[DFT-HSE06] double perovskite BiCl6Cs2Na: computed band gap = 4.69 eV; vs measured: optical gap 3.42 eV (UV-vis absorption)
[DFT-HSE06] rhombohedral Ba3InS6Y (R-3c, rhombohedral): computed band gap = 3.46 eV